DFT results

| Compound | Symmetry | Case | Functional | Result | expt. |
|---|---|---|---|---|---|
| Ag4Cr5S10 | C2/m | - | r2SCAN+rVV10 | max. atomic moment 2.78 μ_B; saturation magnetisation μ_0M_s 0.50 T; energy advantage of parallel spin alignment over the best alternative arrangement 4 meV per magnetic atom | - |
| CuCoTe4 | P21/c | - | r2SCAN+rVV10 | mass per unit volume 7.88 g/cc; E_compound − E_competing phases 13 meV/atom; cohesive energy 3.27 eV/atom; total density of states (TDOS) at EF 0.25 per eV per atom | - |
| KSr3GeCl3 | I4_132 | - | HSEsol | calculated smallest direct gap 0.75 eV; mass per unit volume 3.23 g/cc; E_compound − E_competing phases 56 meV/atom | - |
| Ba2CrRuO6 | R-3m | - | DFT (r2SCAN) | E_form -2.40 eV/atom | - |
| GdTaO4 | I41/a | - | DFT (r2SCAN) | max. atomic moment 6.89 μ_B; saturation magnetisation μ_0M_s 0.00 T; energy advantage of parallel spin alignment over the best alternative arrangement -1 meV per magnetic atom | GdTaO4 (C2/c): saturation moment per atom = 1.147 μB (powder, saturating magnetisation at 2 K and 9 T) |
| In2Te3 | Pnnm | - | r2SCAN+rVV10 | total magnetic moment per atom 0.00 μB/atom | - |
| Bi2O3 (bismuth oxide) | R-3c | spin-unpolarized | DFT (r2SCAN) | volume per atom 16.2 Å3/atom | Bi2O3 (P-421c): volume = 16.88 Å³/atom (diffraction) |
| KVF3 | P63/mmc | - | r2SCAN+U | max. atomic moment 2.20 μ_B; saturation magnetisation μ_0M_s 0.00 T; energy advantage of parallel spin alignment over the best alternative arrangement -96 meV per magnetic atom | - |
| LiScS2 | P-3m1 | - | DFT (r2SCAN) | volume per atom 18.1 Å3/atom | - |
| double perovskite Sr2CdWO6 | P2_1/c | - | DFT (r2SCAN) | volume per atom 13.7 Å3/atom | - |
| La3AuO6 | P2/m | - | DFT (r2SCAN) | calculated smallest direct gap 2.19 eV | - |
| NaGdS2 (sodium gadolinium sulfide) | R-3m | - | hybrid DFT (HSE06) | total magnetic moment per atom 0.00 μB/atom | saturation moment per atom = 1.8 μB (powder, 0.5 K, SQUID magnetometry) |